DFT results

Crystal  Space group  Case  Method  Result  measured
KNaTe2  No. 194  -  r2SCAN+rVV10  electron band mass 0.38 m_0  -
TiCuSiAs  No. 129  -  r2SCAN+rVV10  net magnetic moment μ 0.00 μB/atom  -
TlAu(CN)4  No. 12  gap: own, wavelength: 589, thickness: 500  DFT (r2SCAN)  refractive-index anisotropy at 589 nm 0.351; Abbe number 22.9  -
CsRh2Si2  I4/mmm  -  r2SCAN+rVV10  calculated band gap 0.00 eV  -
LiMnSb  F-43m  -  DFT (r2SCAN)  electron density-of-states effective mass 0.86 m_0; smallest principal value of the conduction-band effective mass tensor 0.85 m_0; electron effective mass in the heaviest direction 0.85 m_0; CB to CB+1 separation ΔE at the CBM k-point 0.39 eV; hole DOS mass 1.48 m_0; effective hole mass mh* along the direction of smallest mass 1.27 m_0  -
Ba2TiNbS6  P-3m1  -  r2SCAN+rVV10  formation energy from the elements -1.89 eV/atom  -
Ni2H3AsO6  Cm  -  r2SCAN+rVV10, at 0 K, by one route  spontaneous polarization 36.9 μC cm⁻²  -
NaLiBaZn  No. 99  -  DFT (r2SCAN)  average volume per atom 31.5 Å^3/atom  -
Cs2HfF6  Fm-3m  -  DFT (r2SCAN)  ε_inf 2.06; wavenumber of the lowest optical phonon at the Γ point 31 cm^-1; max. Gamma-point phonon frequency (incl. LO/TO splitting) 586 cm^-1  -
LuBi3O4Cl4  No. 38  -  r2SCAN+D4  net magnetic moment μ 0.00 μB/atom  -
Suzuki-type Li6MgCl8  -  -  DFT (r2SCAN)  average volume per atom 18.0 Å^3/atom  -
ZnHfN2  No. 186  -  r2SCAN+rVV10  calculated Eg^dir 2.98 eV  -
Pt2ZnGe2  No. 164  -  DFT (r2SCAN)  formation energy from the elements -0.33 eV/atom  -
CaRhAsF  P4/nmm  -  r2SCAN, from the Fermi surface  mean plasma frequency 3.22 eV  -
K2NaAlF6  No. 225  temperature: 300  Boltzmann equation in r2SCAN  average lattice thermal conductivity at room temperature (r2SCAN) 1.94 W/m-K; smallest eigenvalue of the κL tensor at room temperature (r2SCAN-BTE) 1.94 W/m-K; highest-to-lowest directional ratio of lattice thermal conductivity κl at room temperature obtained by solving the BTE with r2SCAN force constants 1.00; mean fractional phonon linewidth at room temperature from r²SCAN Boltzmann transport calculations 6.2 %; relative coherence contribution to the lattice thermal conductivity at room temperature (BTE, r2SCAN) 15 %  -
zinc-blende BeS  F-43m  -  DFT-PBEsol  average linear CTE at room temperature from full quasi-harmonic PBEsol calculations 6.3 ppm/K; proportion of the expansion from γ > 0 modes offset by γ < 0 modes at room temperature in PBEsol 2 %  -
Sr3YbS4  No. 221  -  hybrid DFT (HSE06)  calculated Eg^dir 1.82 eV  -
Li2Hg2Te3  No. 44  -  DFT (r2SCAN)  formation energy from the elements -0.59 eV/atom  -
PbTeO3  P41  -  DFT (r2SCAN)  average volume per atom 17.7 Å^3/atom  PbTeO3 (C2/c): volume 17.46 Å³/atom (295 K, diffraction)
LuCuB4  No. 65  -  DFT (r2SCAN)  modulus of rigidity (G) 122 GPa; E 302 GPa  -
LiZn2Ge  No. 225  -  DFT (r2SCAN)  net magnetic moment μ 0.00 μB/atom  -
Na20Sr6P3  No. 147  -  DFT (r2SCAN)  theoretical density 1.56 g/cm^3; energy relative to competing phases 15 meV atom⁻¹; cohesive energy Ec 1.78 eV/atom; N(EF) 0.45 per eV per atom  -
TiIrSn  No. 216  -  DFT (r2SCAN)  site magnetic moment (max.) 0.60 Bohr magnetons; magnetization 0.19 T; absolute value of the spin polarization at EF 71 %; FM stabilisation energy against the most favourable competing order 30 meV per magnetic atom  -
BaMgHgP  No. 129  -  r2SCAN+rVV10  average volume per atom 27.4 Å^3/atom  -